{"formula": "AgBi3Te3S2", "sg": "R3m", "xc": "PBE", "V/N [A^3/atom]": 31.4}
{"formula": "AcBi3Fe4O12", "sg": "Pm", "xc": "r2SCAN+U", "V/N [A^3/atom]": 12.2}
{"formula": "Sr5IrPbGe", "sg": "Fmmm", "xc": "r2SCAN", "V/N [A^3/atom]": 33.5}
{"formula": "Sc3Tl", "sg": "Pm-3m", "xc": "r2SCAN", "V/N [A^3/atom]": 23.1}
{"formula": "TaRu3Si", "sg": "Cmcm", "xc": "PBE", "V/N [A^3/atom]": 14.4}
{"formula": "CrGeTe3", "sg": "R-3", "xc": "r2SCAN+rVV10", "V/N [A^3/atom]": 28.3, "experiment": "volume = 27.36 Å³/atom (270 K, diffraction)"}
{"formula": "Cs2Sr2Co2O7", "sg": "P-31m", "xc": "r2SCAN+U", "V/N [A^3/atom]": 17.4}
{"formula": "KCrCl3", "sg": "Pnma", "xc": "PBE", "V/N [A^3/atom]": 24.4}
{"formula": "ordered Mg0.5Zn0.5S", "sg": "Pmc21", "xc": "r2SCAN", "V/N [A^3/atom]": 21.1}
{"formula": "Sr3Ge2O4Te3", "sg": "R3m", "xc": "r2SCAN+rVV10", "V/N [A^3/atom]": 23.0}
{"formula": "ordered Rb0.5K2.5Na2Lu7O13", "sg": "Pm", "xc": "r2SCANh", "V/N [A^3/atom]": 14.4}
{"formula": "Ba2CeSnO6", "sg": "I4/m", "xc": "r2SCAN", "V/N [A^3/atom]": 15.7}